PtNiCu2Al4 (Pmmm) by PBE -> lowest optical phonon at the zone centre (negative if imaginary) 79.47 cm⁻¹
PtCu3Sn4 (P2/m), biaxially strained by -1% in the (010) plane by PBE -> volume 19.6 Å³ per atom
Pb2Ge2C (Cm) by r2SCAN (remark: doubtful) -> density of states within about 0.2 eV of the Fermi level 0.220 states/eV per atom
KLiTaNbO6 (R3) by PBEsol -> mean electron effective mass 2.38 electron masses
Si3GeSSe7, 2D form by PW91 -> density of states within about 0.2 eV of the Fermi level 0.133 states/eV per atom
W7Mo (P-4m2) by PBE -> formation energy 0.09 eV per atom
TaVSe5 (I4mm) by PBEsol -> formation energy -0.17 eV per atom
CoCr2O4 (F-43m) by PBE -> net magnetic moment 0.86 μB per atom [experiment: CoCr2O4 (normal cubic spinel, Fd-3m): saturation moment per atom 0.01143 μB (single crystal, magnetometry)]
HfSiC2 (P63mc), +3% axial strain in the [11-20] direction by HSE06@PBE -> theoretical smallest direct gap 2.048 eV
Nb5MoC3B3 (P3m1), at a pressure of 2.5 GPa by r2SCAN -> density of states within about 0.4 eV of the Fermi level 0.413 states/eV per atom
NiAs-type AlP (P63/mmc) by LDA (remark: without LO-TO splitting) -> highest zone-center phonon frequency 434 cm⁻¹
Hf2NbTa2C5 (Imm2), sheared by +2.25% between the [100] and [001] axes by PBE (remark: doubtful: the k-mesh, or the interpolation on it, may be too coarse) -> density of states within about 0.2 eV of the Fermi level 0.308 states/eV per atom